{"formula": "Ti5Si", "sg": "R32, No. 155", "case": "at p = 5 GPa", "xc": "v2-sregTM", "near-Fermi-level density of states (DOS, window half-width ≈ 0.2 eV) [states/eV per atom]": 0.868}
{"formula": "hcp nickel", "sg": "P63/mmc, No. 194", "case": "-1% (10-10) biaxial strain", "xc": "GGA-PBEsol", "near-Fermi-level density of states (DOS, window half-width ≈ 0.2 eV) [states/eV per atom]": 2.008, "average Fermi velocity [10⁵ m/s]": 1.937, "spin polarisation in the vicinity of the Fermi level [%]": -83.17, "largest on-site spin moment [μB]": 0.597, "energy relative to the unstrained structure [meV atom⁻¹]": 2.699, "average in-plane normal stress (+ tensile, − compressive) [GPa]": -3.920, "measured": "unstrained Ni (Fm-3m): ordered moment 0.6 μB (for Ni, reduced to saturation at 0 K)"}
{"formula": "Y3ScGeBiSe2", "sg": "Pm", "xc": "WC", "near-Fermi-level density of states (DOS, window half-width ≈ 0.2 eV) [states/eV per atom]": 0.292}
{"formula": "Cu4Al5", "sg": "P-1, No. 2", "xc": "r2SCAN meta-GGA", "near-Fermi-level density of states (DOS, window half-width ≈ 0.2 eV) [states/eV per atom]": 0.286}
{"formula": "Fe2Pt7", "sg": "Fmmm, No. 69", "xc": "DFT-LDA", "near-Fermi-level density of states (DOS, window half-width ≈ 0.2 eV) [states/eV per atom]": 0.892, "spin polarisation in the vicinity of the Fermi level [%]": -11.28, "largest on-site spin moment [μB]": 2.936}
{"formula": "Cu3S2Se", "sg": "R3m", "xc": "r2SCAN meta-GGA", "near-Fermi-level density of states (DOS, window half-width ≈ 0.2 eV) [states/eV per atom]": 0.781, "modulus of rigidity (Hill average) [GPa]": 17.30, "Young's modulus (Voigt–Reuss–Hill average) [GPa]": 48.62, "second-order elastic constant C11 [GPa]": 101.5, "second-order elastic constant C12 [GPa]": 74.63, "second-order elastic constant C13 [GPa]": 70.73}
{"formula": "TaV2C2", "sg": "R-3m, No. 166", "case": "+0.8% (11-20) biaxial strain", "xc": "r2SCAN meta-GGA", "near-Fermi-level density of states (DOS, window half-width ≈ 0.2 eV) [states/eV per atom]": 0.512, "energy relative to the unstrained structure [meV atom⁻¹]": 2.356, "average in-plane normal stress (+ tensile, − compressive) [GPa]": 4.269}
{"formula": "Zr4Co2NiZn", "sg": "R-3m, No. 166", "xc": "mBEEF", "near-Fermi-level density of states (DOS, window half-width ≈ 0.2 eV) [states/eV per atom]": 0.978}
{"formula": "Ru2CoAgAl6", "sg": "Amm2", "xc": "MS1", "near-Fermi-level density of states (DOS, window half-width ≈ 0.2 eV) [states/eV per atom]": 0.347}
{"formula": "V5Nb3", "sg": "P4/mmm, No. 123", "case": "same cell size and shape as V5Mo3", "xc": "OFR2", "near-Fermi-level density of states (DOS, window half-width ≈ 0.2 eV) [states/eV per atom]": 1.504}
{"formula": "RuCo5", "sg": "P-62m, No. 189", "xc": "GGA-PBEsol", "near-Fermi-level density of states (DOS, window half-width ≈ 0.2 eV) [states/eV per atom]": 1.472, "spin polarisation in the vicinity of the Fermi level [%]": 13.60, "largest on-site spin moment [μB]": 1.285, "spin-orbit-induced magnetic anisotropy energy (positive for an easy axis) [meV atom⁻¹]": -0.020, "MAE per unit volume (positive for easy-axis anisotropy) [MJ/m³]": -0.293, "orbital moment m_orb of the most strongly magnetic element [μB]": 0.045}
{"formula": "Lu4AsTe3", "sg": "Cmmm, No. 65", "case": "at p = 1 GPa", "xc": "GGA-PBEsol", "near-Fermi-level density of states (DOS, window half-width ≈ 0.2 eV) [states/eV per atom]": 0.385}
{"formula": "BaCo2Si", "sg": "P63/mmc, No. 194", "case": "-2.4% (0001) biaxial strain", "xc": "DFT-LDA", "near-Fermi-level density of states (DOS, window half-width ≈ 0.2 eV) [states/eV per atom]": 1.144, "largest on-site spin moment [μB]": 0.000}
{"formula": "dipotassium disulfide (KS)", "sg": "P63/mmc, No. 194", "case": "NiAs-type input structure", "xc": "GGA-PBEsol", "near-Fermi-level density of states (DOS, window half-width ≈ 0.2 eV) [states/eV per atom]": 1.016, "average Fermi velocity [10⁵ m/s]": 3.098, "total-energy difference E − E_P-62m [meV atom⁻¹]": 596.5}
{"formula": "tantalum disulfide (TaS2)", "sg": "R-3m, No. 166", "case": "uniaxial [11-20] strain of +3.6%, laterally clamped", "xc": "vdW-DF", "near-Fermi-level density of states (DOS, window half-width ≈ 0.2 eV) [states/eV per atom]": 0.589}
{"formula": "CrB", "sg": "Cmcm", "xc": "MGGAC", "near-Fermi-level density of states (DOS, window half-width ≈ 0.2 eV) [states/eV per atom]": 0.607, "average Fermi velocity [10⁵ m/s]": 3.565}
{"formula": "TaNi4Al5", "sg": "P4/mmm, No. 123", "case": "+0.5% (001) biaxial strain", "xc": "HSE06 hybrid DFT", "near-Fermi-level density of states (DOS, window half-width ≈ 0.2 eV) [states/eV per atom]": 0.232}
{"formula": "Ta2AlC", "sg": "P63/mmc", "case": "at 15 GPa", "xc": "rMS-RPBEl", "near-Fermi-level density of states (DOS, window half-width ≈ 0.2 eV) [states/eV per atom]": 0.301}
{"formula": "Zr3Co2Cu3", "sg": "P-62m, No. 189", "xc": "r2SCAN meta-GGA", "near-Fermi-level density of states (DOS, window half-width ≈ 0.2 eV) [states/eV per atom]": 0.874}
{"formula": "ReNi7", "sg": "P-6m2, No. 187", "xc": "MS-B86bl", "near-Fermi-level density of states (DOS, window half-width ≈ 0.2 eV) [states/eV per atom]": 1.377}
{"formula": "Hf3NbCN3", "sg": "Amm2, No. 38", "case": "-0.5% (001) biaxial strain", "xc": "MS-PBEl", "near-Fermi-level density of states (DOS, window half-width ≈ 0.2 eV) [states/eV per atom]": 0.288}
{"formula": "Ag5Tl3", "sg": "C2/m, No. 12", "xc": "HISS", "remark": "doubtful: the cells may differ in a second way, such as a distortion that only some of them made, so their differences needn't come from the stated change", "near-Fermi-level density of states (DOS, window half-width ≈ 0.2 eV) [states/eV per atom]": 0.228}
{"formula": "Y2Co4Si3P", "sg": "P4mm, No. 99", "case": "uniaxially strained by +2% along [110]", "xc": "GGA-PBEsol", "near-Fermi-level density of states (DOS, window half-width ≈ 0.2 eV) [states/eV per atom]": 0.636, "spin polarisation in the vicinity of the Fermi level [%]": 14.54, "largest on-site spin moment [μB]": 0.393, "energy relative to the unstrained structure [meV atom⁻¹]": 3.544, "axial stress under uniaxial loading (tensile positive) [GPa]": 4.143}
{"formula": "V3Ag", "sg": "Pm-3m, No. 221", "case": "at p = 2.5 GPa", "xc": "r2SCAN+rVV10", "near-Fermi-level density of states (DOS, window half-width ≈ 0.2 eV) [states/eV per atom]": 1.603, "average Fermi velocity [10⁵ m/s]": 2.455}